First-principles data

We ran MACE-MPA-0 (machine-learned potential) on ScTiAl6 (P4/mmm) and found that its volume is 16.4 Å³ per atom.
We ran PBEsol on 3R-copper(I) aluminate (biaxially strained by +1.5% in the (10-10) plane) and found that its volume is 10.1 Å³ per atom. As measured, unstrained CuAlO2 (R-3m) has a volume of 10.04 Å³/atom (diffraction).
We ran LDA on Sc3Cu2Al (P4/mmm) and found that its volume is 16.7 Å³ per atom.
When TaW2Ti2 (I4/mmm) is calculated with r²SCAN+SOC, the volume is 16.6 Å³ per atom.
When Fe3CoPt2 (P4/mmm) is calculated with HISS (remark: doubtful: it relaxed to a cell whose proportions differ from the given one's by over 8%), the volume is 13.7 Å³ per atom.
When ordered PtSe1.2Te0.8 (P3m1) is calculated with rVV10, the volume is 23.5 Å³ per atom.
When ordered Sn0.5Ge0.25Si0.25 (P3m1) (biaxially strained by +0.75% in the (11-20) plane) is calculated with GFN1-xTB (tight binding), the volume is 27.8 Å³ per atom.
When YNi3Cu2 (P6/mmm) (biaxially strained by -0.75% in the (0001) plane) is calculated with MACE-MPA-0 (machine-learned potential), the volume is 14.1 Å³ per atom.
We ran r2SCAN on SnSi4C (Imm2) and found that its volume is 18.5 Å³ per atom.
When niobium mononitride (I4_1md) (biaxially strained by +1.2% in the (001) plane) is calculated with r2SCAN, the volume is 11.1 Å³ per atom. In experiments on unstrained NbN (Fm-3m), the volume is 10.57 Å³/atom (diffraction).
We ran WC on Cu3NbSe3Te (R3m) and found that its volume is 22.7 Å³ per atom.
We ran PET-OMAD-S (machine-learned potential) on ordered Cd0.125Zn0.875S0.875Se0.125 (P3m1) and found that its volume is 20.2 Å³ per atom.
When In4Al2NSbAs4 (Pm) (+1% uniaxial strain parallel to [100]) is calculated with PET-MAD-S 1.6 (machine-learned potential), the volume is 25.0 Å³ per atom.
When Bi2VSbO8 (I-4) (P = 5 GPa) is calculated with AM05, the volume is 12.9 Å³ per atom.
When hexagonal tungsten disilicide (P6_222) is calculated with MS0, the volume is 13.3 Å³ per atom. In experiments on WSi2 (I4/mmm), the volume is 13.48 Å³/atom (diffraction).
When ZnCd4S2Se3 (R3m) (-1% biaxial strain in the (0001) plane) is calculated with PET-OMAD-S (machine-learned potential), the volume is 25.3 Å³ per atom.
We ran LDA on ordered AlP0.5As0.25Sb0.25 (R3m) and found that its volume is 22.6 Å³ per atom.
When cesium dititanate (C2/m) is calculated with r²SCAN+D3(BJ), the volume is 17.7 Å³ per atom.
We ran LDA on MgVGe (P4/nmm) (P = 4 GPa) and found that its volume is 15.3 Å³ per atom.
When ZrVNbN3 (P3m1) is calculated with r2SCAN, the volume is 10.5 Å³ per atom.
We ran PBEsol on Mg3Cu2Sn (P4/mmm) and found that its volume is 17.8 Å³ per atom.
When MoNbCN (P21/m) is calculated with PET-OMat-S (machine-learned potential), the volume is 10.9 Å³ per atom.
We ran PBEsol on ordered Zn0.25Hg0.75S0.75Se0.25 (R3m) and found that its volume is 24.7 Å³ per atom.
When Sc5YN6 (P2/m) is calculated with HSE06, the volume is 11.9 Å³ per atom.
We ran r2SCAN on Au4Cu3 (I4/mmm) and found that its volume is 15.0 Å³ per atom.
We ran PET-OMAD-S (machine-learned potential) on CsZn4BiAs2 (P4/mmm) and found that its volume is 24.3 Å³ per atom.
When HgTa2O6 (Imm2) is calculated with HSE06, the volume is 13.0 Å³ per atom.
When ordered Mg0.75Cd0.25O (Pmmm) is calculated with PET-MAD-S 1.6+D3(BJ) (machine-learned potential), the volume is 10.2 Å³ per atom.
When In2BiSbSe4Te2 (Cm) is calculated with rVV10, the volume is 29.9 Å³ per atom.
When SnPbSeTe (Pmc2_1) is calculated with r²SCAN+rVV10, the volume is 30.4 Å³ per atom.
When Pb2CdSnS4 (Pmm2) is calculated with PBEsol, the volume is 23.7 Å³ per atom.
We ran MACE-MPA-0 (machine-learned potential) on ordered ZnS0.5Se0.5 (P3m1) (+1.5% uniaxial strain parallel to [0001]) and found that its volume is 22.2 Å³ per atom.